| Formula | Space group | System | experiment | Method | Remark | Result |
|---|---|---|---|---|---|---|
| Si2CO6 | C2 | -1.2% uniaxial strain along [010] | - | PBE+D3 | - | mean electron mass 0.54 electron masses |
| Ti3Nb3C4Si2 | P3m1, trigonal | - | - | AM05 | - | volume 12.3 Å³ per atom |
| bct Sn | I4/mmm | - | bulk modulus 56.65 GPa (body-centered tetragonal, high-pressure phase, extrapolated to zero pressure, diamond anvil XRD) | PBE+D3 | - | bulk modulus 48 GPa |
| YAl2GaN4 | I4/mmm, tetragonal | - | - | r2SCAN meta-GGA | - | calculated smallest direct gap 2.292 eV |
| WAl4 | Cm | - | - | PET-OMat-S (machine-learned potential) | - | volume 16.1 Å³ per atom |
| Li2SrSiO4 | P3121, trigonal | - | - | MACE-MPA-0 (machine-learned potential) | - | volume 11.7 Å³ per atom |
| Li6NBr3 | I4/m, tetragonal | -3% uniaxial strain along [100] | - | HSE06@PBE | - | calculated band gap 3.39 eV |
| Hf8Al2C3N3 | P3m1, trigonal | - | - | PET-OMat-S (machine-learned potential) | without LO-TO splitting | top optical phonon 605 cm⁻¹ |
| NbSiC2 | P3m1 | - | - | PW91 | doubtful: it includes the strain energy of another functional's geometry | energy of formation 0.03 eV per atom |
| Ti3PtSi4 | Pm, monoclinic | - | - | DFT (PBEsol) | - | shortest distance from Si to its first shell of neighbours 2.426 Å; longest distance from Si to its first shell of neighbours 2.762 Å |
| Hf2TiN3 | P-3m1, trigonal | +3% biaxial strain in the (0001) plane | - | DFT (PBE) | - | density of states within about 0.2 eV of the Fermi level 0.363 states/eV per atom; energy relative to the unstrained cell 27.54 meV/atom; mean in-plane stress, positive in tension 13.35 GPa |
| WMo3N2 | Imm2, orthorhombic | -1.6% biaxial strain in the (100) plane | - | DFT (PBE) | - | volume 12.0 Å³ per atom |
| Ag3Sn | Fm-3m, cubic | - | Ag3Sn (Pmmn): volume 18.49 Å³/atom (diffraction) | WC | - | volume 18.6 Å³ per atom |
| Zn3SSe2 | P3m1, trigonal | +1% uniaxial strain along [1-100] | - | DFT (PBEsol) | without LO-TO splitting | top optical phonon 307 cm⁻¹ |
| Mg2CdZnS4 | Pm, monoclinic | - | - | DFT (PBEsol) | - | density 3.316 g/cm³; mean distance to the nearest neighbour 2.392 Å; lattice constant a 6.873 Å; lattice constant b 3.969 Å; lattice constant c 6.914 Å; β of the conventional cell 109.7 ° |
| Li2Pt | P63/mmc, hexagonal | - | - | DFT-LDA | - | density of states within about 0.2 eV of the Fermi level 0.146 states/eV per atom |
| In3GaAl2N6 | P3m1, trigonal | -1.2% biaxial strain in the (11-20) plane | - | DFT (PBEsol) | - | hole mass (harmonic mean over directions) 0.353 m_e; energy relative to the unstrained cell 3.614 meV/atom; mean in-plane stress, positive in tension -3.637 GPa |
| Mn2TeSe | R-3m, rhombohedral | - | - | DFT (PBEsol) | without LO-TO splitting | top optical phonon 162 cm⁻¹ |
| Cd2AgIn | F-43m, cubic | - | - | DFT-LDA | - | calculated band gap 0.00 eV |
| Ba3ZrTi2O9 | P-3m1, trigonal | - | - | DFT (PBE) | doubtful: it includes the strain energy of another functional's geometry | energy of formation -3.13 eV per atom |
| In2GaB2P5 | R3m, rhombohedral | - | - | r2SCAN meta-GGA | - | energy of formation -0.04 eV per atom |
| GaAl2PAs2 | P3m1 | -3.6% biaxial strain in the (0001) plane | - | GW (G₀W₀@PBE) | - | calculated band gap 1.42 eV |
| Mn2Ni2Ir2O9 | P-3c1, trigonal | - | - | r2SCAN meta-GGA | - | largest spin moment on one atom 3.960 μB |
| MgCd2SSe2 | Imm2, orthorhombic | -2.4% biaxial strain in the (001) plane | - | DFT (PBE) | - | energy relative to the unstrained cell 4.890 meV/atom; mean in-plane stress, positive in tension -1.165 GPa |
| Co2PtNi2 | R-3m, rhombohedral | -0.8% biaxial strain in the (0001) plane | - | EAM (force field) | - | energy relative to the unstrained cell 1.498 meV/atom; mean in-plane stress, positive in tension -2.635 GPa |
| Gd2AuBi4 | P-4m2, tetragonal | - | - | SevenNet-0 (machine-learned potential) | - | volume 29.3 Å³ per atom |
| SiSn | I-4m2, tetragonal | - | - | DFT (PBEsol) | - | density of states within about 0.2 eV of the Fermi level 0.419 states/eV per atom; mean Fermi velocity 12.28 10⁵ m/s |
| Al2PAs | P-4m2, tetragonal | +1% uniaxial strain along [110] | - | DFT (PBEsol) | without LO-TO splitting | top optical phonon 434 cm⁻¹ |
| Na4Br3Cl | Pm-3m, cubic | on the lattice of Ag4Br3Cl | - | DFT (PBE) | - | mean electron mass 0.33 electron masses |
| antifluorite Rb2S | Fm-3m, cubic | -3% biaxial strain in the (001) plane, other dimensions held | - | DFT (PBEsol) | - | energy relative to the unstrained cell 10.77 meV/atom; mean in-plane stress, positive in tension -1.615 GPa |
| rutile-type CaBr2 | P42/mnm, tetragonal | - | - | GW (G₀W₀@PBE) | - | calculated band gap 6.79 eV |
| Cu2GaAlO4 | P-3m1, trigonal | - | CuAl0.5Ga0.5O2 (alloy, R-3m): band gap 2.84 eV (optical absorption) | GW (G₀W₀@PBE) | - | calculated band gap 2.56 eV |